r²SCAN predicts that Ag₂CrSe₂F (No. 59) ((010)-layered antiferromagnetic order) has a total magnetic moment per atom of 0.00 Bohr magnetons per atom.

r²SCAN predicts that Bi2FeAlO6 (P4/mmm) has an enthalpy of formation of -1.72 eV atom⁻¹.

r²SCAN gives Ag₄CuAuV₂Te₈ (No. 119) a mh* (harmonic average over directions) of 0.430 m_0.

r²SCAN gives Ga₂B₂As₃Sb (No. 156) ((101̄0) biaxial strain, ε = +1%) a lattice parameter c of 12.84 Å, a crystal density of 5.384 g/cm3, a mean nearest-neighbor separation of 2.251 Å, a d_min(Sb–first shell) of 2.517 Å, a largest Sb–ligand distance in the first coordination shell of 2.639 Å and an out-of-plane strain ε⊥ for the (101̄0) orientation of -0.660 %.

PBEsol gives Ca₅B₃O₉F (No. 8) (+4.5% [100]/[010] shear strain) a CBM effective mass of 0.57 m_0.

PBEsol+D3(BJ) gives CdI2-type SiS₂ (No. 164) a bulk elastic modulus of 58 GPa.

r²SCAN predicts that Pb₂TiO₄ (No. 139) (pressure: 6 GPa) has an average volume per atom of 13.5 A^3/atom.

HSE06 predicts that GdSn₃ (No. 123) (uniaxially strained by -1.5% along [110], zero transverse strain) has a density of states within about 0.4 eV of the Fermi energy of 0.405 states/eV per atom and a largest atomic spin magnetic moment of 7.188 Bohr magnetons.

r²SCAN gives Li₆AsBi (No. 187) (remark: without LO-TO splitting) a highest Γ-point phonon frequency of 458 cm^-1.

PBEsol predicts that PtAl₃ (No. 194) (remark: doubtful) has a density of states within about 0.2 eV of the Fermi energy of 0.432 states/eV per atom.

PBEsol predicts that Sn₃GeTe₄ (No. 47) has an average volume per atom of 29.6 A^3/atom.

PBEsol predicts that Mg₂Sn₂P₃Sb (No. 5) has an average volume per atom of 26.9 A^3/atom.

r²SCAN+D3(BJ) gives Xe (No. 225) (pressure: 4 GPa) a bulk elastic modulus of 23 GPa. In experiments on Xe (fcc, Fm-3m) at ambient pressure, the bulk modulus is 3.6 GPa (low temperature).

PBEsol predicts that TaNb₂MoC₄ (No. 1) (chemically ordered, P1) (remark: doubtful: the cells may differ in a second way, such as a distortion that only some of them made, so their differences needn't come from the stated change) has a density of states within about 0.4 eV of the Fermi energy of 0.321 states/eV per atom and an energy per atom referenced to the C2/m atomic arrangement of -4.479 meV/atom.

TASK predicts that wurtzite ZnTe has a mh* (harmonic average over directions) of 0.331 m_0. When ZnTe (zinc blende, F-43m) is measured, the hole mass is 0.6 m_e (single value).

TM predicts that Sn₅Ge₃O₈ (No. 107) has a CBM effective mass of 0.29 m_0.

PET-MAD-S 1.6 (machine-learned potential) gives K₃RbZnP₂ (No. 160) (remark: without LO-TO splitting) a highest Γ-point phonon frequency of 422 cm^-1.

LDA predicts that PbSnS2 (Amm2) (+1% biaxial strain in the (001) plane, other dimensions held) has a ΔE vs. the undeformed cell of 2.108 meV/atom and a mean in-plane normal stress in the tension-positive convention of 1.500 GPa.

PBEsol+SOC predicts that PrPd₂In (No. 225) (in the PrAg₂In lattice) has a density of states within about 0.2 eV of the Fermi energy of 2.309 states/eV per atom, a largest atomic spin magnetic moment of 1.892 Bohr magnetons and a maximum absolute local orbital moment of 1.827 Bohr magnetons.

LDA (VWN) predicts that L12 PdCu₃ (No. 221) (uniaxially strained by +2% along [001], zero transverse strain) has a density of states within about 0.2 eV of the Fermi energy of 0.395 states/eV per atom and a mean Fermi speed of 6.718 10⁵ m/s.

PBEsol gives TiRh₇ (No. 225) ((110) biaxial strain, ε = +2%) (remark: doubtful: the k-mesh, or the interpolation on it, may be too coarse) a density of states within about 0.2 eV of the Fermi energy of 0.920 states/eV per atom.

rigid-ion Morse (force field) predicts that MgSiO₃ post-perovskite (under uniaxial strain of -1.2% in the [100] direction) has an average volume per atom of 8.7 A^3/atom. Measurements on unstrained MgSiO3 (Pbca) find a volume of 10.42 Å³/atom (diffraction).

LDA gives Ta₂CoCu (No. 139) a density of states within about 0.2 eV of the Fermi energy of 0.865 states/eV per atom.

HSE06+D3(BJ) gives InGeS₃ (No. 12) (pressure: 0.5 GPa) a calculated minimum direct energy gap of 1.774 eV.

rev-vdW-DF2+SOC gives MnI₃ (No. 193) (↑↓↑↓ spin order) a largest atomic spin magnetic moment of 3.691 Bohr magnetons, a maximum absolute local orbital moment of 0.110 Bohr magnetons and an energy relative to the solution from a ferromagnetic initial guess of -5.367 meV per Mn atom.

HSE06+D3 predicts that WSSe (P3m1) (+0.75% biaxial strain in the (0001) plane) has an a-axis lattice constant of 3.228 Å, a lattice parameter c of 19.27 Å, a crystal density of 8.445 g/cm3, a mean nearest-neighbor separation of 2.452 Å, a d_min(S–first shell) of 2.403 Å and a largest S–ligand distance in the first coordination shell of 2.410 Å.

r²SCAN predicts that AlGa₃Sn₄O₁₄ (No. 1) (remark: doubtful: it includes the strain energy of another functional's geometry) has an enthalpy of formation of -1.98 eV atom⁻¹.

LDA predicts that VZn₃ (No. 194) has a total magnetic moment per atom of 0.00 Bohr magnetons per atom.

r²SCAN predicts that Ge₂SnS₃ (No. 164) has an average volume per atom of 21.2 A^3/atom.

PBEsol predicts that R-Nb₂O₅ (No. 12) has a mh* (harmonic average over directions) of 1.945 m_0.

PBEsol0 gives BiN₂F₅ (No. 71) ((100) biaxial strain, ε = +1.5%) a calculated minimum direct energy gap of 5.377 eV.

PBEsol gives Fr₂NaLiSe₂ (No. 115) (uniaxially strained by +3% along [100], zero transverse strain) an onset of the high-absorption region (α ≥ 10/μm) of 3.055 eV, an optical reflectance for 589 nm light of 19.07 %, a n(589 nm) of 2.529, an extinction coefficient at 589 nm of 0.214, a n(193 nm) of 1.343 and an extinction coefficient at 193 nm of 1.371.